Simulation summary

Within SevenNet-0 (machine-learned potential), PdCd2 in I4/mcm is found to have an incompressibility of 63 GPa.

Experiment gives CaF2 (Fm-3m) a = 5.46 Å (fluorite, 298 K) and a density of 3.18 g/cm³ (CaF2 type). Within PBE, CaF2 in Fm-3m is found to have a cell length a of 5.514 Å, a density of 3.093 g/cm3, a mean NN distance of 2.388 Å, a shortest center-to-vertex distance in the Ca coordination polyhedron of 2.388 Å and a longest Ca–neighbour distance in the first coordination sphere of 2.388 Å.

AgCuCoSn in F-43m was studied in WC, where its total magnetic moment per atom equals 0.20 μ_B/atom.

Within GFN1-xTB (tight binding), SnC7 in P-43m is found to have a V/N of 7.5 Å^3/atom.

Within PBEsol, Hg3Al in I4/mmm is found to have a V/N of 21.9 Å^3/atom.

Experiment gives MgI2 (P-3m1) a volume of 34.18 Å³/atom (150 K, diffraction). Within rVV10, MgI2 in P42/nmc is found to have a V/N of 39.8 Å^3/atom.

Within PBE+D3(BJ), InAlS3 in Cm is found to have a hole effective mass (harmonic mean over directions) of 0.766 m_e.

ordered Ge1.5Si1.5N4 in Pm (uniaxial [100] strain of +0.75%) was studied in PBEsol, where its electron band mass equals 0.36 m_e.